DFT results

We ran r2SCAN, of the electrons alone, at long wavelengths on Li2WO4 in Pnma and found that its refractive index n is 1.736 and its double refraction is 0.072. Measurements on Li2WO4 (R-3) find a refractive index of 1.658 (powder, at 589 nm, in the basal plane, grain immersion).

We ran r2SCAN, of the electrons alone, at long wavelengths on tetragonal AlNaS₂ in I4/mcm, No. 140 and found that its refractive index n is 2.062 and its double refraction is 0.141.

We ran r2SCAN, of the electrons alone, at long wavelengths on monoclinic LiAlS₂O₈ in C2/m, No. 12 and found that its refractive index n is 1.583 and its double refraction is 0.029.

We ran r2SCAN, of the electrons alone, at long wavelengths on monoclinic Ti₂UTeO₁₀ in C2/c, No. 15 and found that its refractive index n is 2.196 and its double refraction is 0.179.

When monoclinic MgS₂C₂N₂ in C2/m, No. 12 is calculated with LDA, of the electrons alone, at long wavelengths, the refractive index n is 1.983 and the double refraction is 0.587.

When triclinic MoV₄O₁₃ in P1, No. 1 is calculated with r2SCAN, of the electrons alone, at long wavelengths, the refractive index n is 2.267 and the double refraction is 0.484.

We ran r2SCAN, of the electrons alone, at long wavelengths on orthorhombic CuLa₂CsSe₄ in Cmcm, No. 63 and found that its refractive index n is 2.483 and its double refraction is 0.210.

When trigonal Li₂SiF₆ in P3̄1m, No. 162 is calculated with r2SCAN, of the electrons alone, at long wavelengths, the refractive index n is 1.414 and the double refraction is 0.001.

We ran r2SCAN, of the electrons alone, at long wavelengths on tetragonal VSbO₄ in I4₁/a, No. 88 and found that its refractive index n is 2.969 and its double refraction is 0.444.

When KNa2B3O6 in P-1 is calculated with r2SCAN, of the electrons alone, at long wavelengths, the refractive index n is 1.521 and the double refraction is 0.098.

When PbPo in Fm-3m is calculated with r2SCAN, of the electrons alone, the refractive index n is 5.917 and the double refraction is 0.000.

We ran r2SCAN, of the electrons alone, at long wavelengths on anti-Ruddlesden-Popper Ca₄Sb₂O and found that its refractive index n is 2.772 and its double refraction is 0.102.